Calculated properties

We ran PBEsol on TaNbCo4 (No. 166) and found that its V/N is 12.2 Å^3/atom.
When HfNbTi2Si4 (No. 47) ((100)-plane biaxial strain: +0.75%) is calculated with PBEsol, the electronic DOS in a window of about ±0.2 eV centered on the Fermi energy is 0.559 states/eV per atom, the strain energy E_s is 0.913 meV/atom and the average in-plane stress (σ_xx + σ_yy)/2 (tensile > 0) is 1.505 GPa.
We ran PET-OMat-S+D3(BJ) (machine-learned potential) on Sc3Y2Al3N8 (No. 8) ((010) plane strained biaxially by -2.4%, remaining dimensions unchanged) and found that its strain energy E_s is 17.90 meV/atom and its average in-plane stress (σ_xx + σ_yy)/2 (tensile > 0) is -11.62 GPa.
When Cs2RbPb3I9 (No. 164) is calculated with r2SCAN, the V/N is 50.8 Å^3/atom.
We ran rigid-ion Morse (force field) on MgZnO2 (No. 12) (uniaxially strained by -1.2% along [100]) and found that its strain energy E_s is 1.201 meV/atom and its axial stress under uniaxial loading (tensile positive) is -3.395 GPa.
When cubic double perovskite Sr2NiWO6 ((111)-plane biaxial strain: -0.8%) is calculated with PBEsol, the a-axis lattice constant is 7.815 Å, the calculated density is 7.149 g/cc, the average nearest-neighbor distance is 2.087 Å, the minimum distance from Sr to its nearest neighbors is 2.750 Å, the largest Sr–ligand distance in the first coordination shell is 2.778 Å and the lattice strain perpendicular to the (111) planes is 0.666 %. Experimentally, Sr2NiWO6 (tetragonal double perovskite, I4/m) has a density of 6.97 g/cm³ (powder, nanostructure, 292 K, X-ray density, nanocrystalline, 49 nm crystallites, XRD Rietveld refinement).
When AgNO2 (No. 44) (uniaxially strained by +2.4% along [100]) is calculated with r2SCAN+D3(BJ) (remark: without LO-TO splitting), the highest Γ-point phonon frequency is 1320 cm⁻¹.
We ran rev-vdW-DF2 on TiWMoSi6 (No. 42) and found that its E_form is -0.38 eV atom⁻¹.
When In5Ga3P3Sb5 (Pm) (-1.2% biaxial strain in the (100) plane) is calculated with r2SCAN+D4, the calculated E_g is 0.00 eV.
When Sc4N3F3 (No. 5) (uniaxially strained by -2% along [100]) is calculated with PBE, the directional harmonic mean hole mass ⟨1/m_h*⟩⁻¹ is 3.045 m₀.
We ran PBE on VNiSi (F-43m) and found that its total magnetic moment per atom is 0.31 μ_B/atom.
When NbSi2CGe2 (P3m1) is calculated with PBE, the calculated density is 5.330 g/cc, the average nearest-neighbor distance is 2.206 Å, the a-axis lattice constant is 3.123 Å, the c-axis length is 11.30 Å and the mean distance d_avg of the 10 nearest atoms from the Nb site is 2.946 Å.
We ran PBE on FeCo3S8 (No. 148) ((0001)-plane biaxial strain: +2%) and found that its total magnetic moment per atom is 0.25 μ_B/atom.
We ran PBE on AgCd2FeTe4 (No. 8) ((001)-plane biaxial strain: +2%) and found that its a-axis lattice constant is 15.36 Å, its lattice parameter b is 4.607 Å, its c-axis length is 7.693 Å, its calculated density is 5.583 g/cc, its average nearest-neighbor distance is 2.716 Å and its minimum distance from Te to its nearest neighbors is 2.578 Å.
We ran PET-OMAD-S (machine-learned potential) on Al4AsP3 (No. 215) and found that its Hill-averaged shear modulus G_H is 40.41 GPa, its VRH Young's modulus is 103.5 GPa, its elastic stiffness constant C11 is 114.4 GPa, its elastic stiffness constant C12 is 60.58 GPa, its elastic stiffness constant C44 is 53.06 GPa and its Poisson's ratio (Hill) is 0.280.
We ran MACE-MPA-0 (machine-learned potential) on CuIn3 (No. 12) and found that its V/N is 22.9 Å^3/atom.
When Ti2NbVN4 (No. 12) ((001)-plane biaxial strain: +3.6%) is calculated with PBEsol, the V/N is 9.9 Å^3/atom.
We ran HSE06@PBE on Cd4HgS2Te3 (No. 8) ((100)-plane biaxial strain: +2%) and found that its calculated E_g is 0.75 eV.
When WMo3S8 (No. 25) ((010)-plane biaxial strain: -1.5%) is calculated with GFN1-xTB (tight binding) (remark: doubtful: it relaxed to a cell whose proportions differ from the given one's by over 8%), the strain energy E_s is 5.058 meV/atom and the average in-plane stress (σ_xx + σ_yy)/2 (tensile > 0) is -3.154 GPa.
We ran rev-vdW-DF2 on GaSb2BN4 (No. 25) and found that its electronic DOS in a window of about ±0.2 eV centered on the Fermi energy is 0.336 states/eV per atom.
We ran r2SCAN on CsY2CAs (No. 99) (remark: doubtful: it includes the strain energy of another functional's geometry) and found that its E_form is -0.53 eV atom⁻¹.
When a sheet of GaS is calculated with PBEsol, the IP is 6.32 eV.
We ran MACE-MPA-0 (machine-learned potential) on Ni3Fe (No. 166) (uniaxially strained by +2% along [11-20]) and found that its V/N is 11.3 Å^3/atom. As measured, unstrained Ni3Fe (Pm-3m) has a volume of 11.14 Å³/atom (diffraction).
When WMoS3Te (No. 156) ((0001)-plane biaxial strain: +1.6%) is calculated with HSE06@PBE, the calculated E_g is 0.56 eV.
When TiSiO4 (No. 65) ((010) plane strained biaxially by -2.25%, remaining dimensions unchanged) is calculated with PBEsol, the strain energy E_s is 24.85 meV/atom and the average in-plane stress (σ_xx + σ_yy)/2 (tensile > 0) is -19.93 GPa.
We ran r2SCAN on LiPd2Sn (No. 225) and found that its incompressibility is 119 GPa.
When Ga4NPAs2 (No. 111) (ordered Imm2 structure with 100% unlike-atom pairs) is calculated with PW91 (remark: doubtful: it includes the strain energy of another functional's geometry), the E_form is -0.19 eV atom⁻¹.
When wurtzite GaAs (uniaxially strained by +2.4% along [11-20]) is calculated with PBE, the a-axis lattice constant is 4.069 Å, the c-axis length is 6.680 Å, the calculated density is 4.940 g/cc, the average nearest-neighbor distance is 2.496 Å, the minimum distance from Ga to its nearest neighbors is 2.496 Å and the largest Ga–ligand distance in the first coordination shell is 2.517 Å. As measured, unstrained GaAs (F-43m) has a density of 5.3169 g/cm³ (single crystal, 298 K). As measured, unstrained GaAs (P63mc) has a = 3.989, c = 6.564 Å (powder).
When Ba2HfO4 (No. 139) is calculated with PBEsol, the calculated minimum direct band gap is 3.586 eV.
We ran PET-OMat-S (machine-learned potential) on W2TaSi6 (No. 12) (remark: without LO-TO splitting) and found that its highest Γ-point phonon frequency is 407 cm⁻¹.
When Mn3Ir (P63/mmc) (+1.6% biaxial strain in the (11-20) plane) is calculated with PBEsol, the V/N is 11.5 Å^3/atom.
We ran HSE06 on In2GaAs3 (No. 156) (lattice fixed to that of In2GaP3) and found that its calculated minimum direct band gap is 0.788 eV.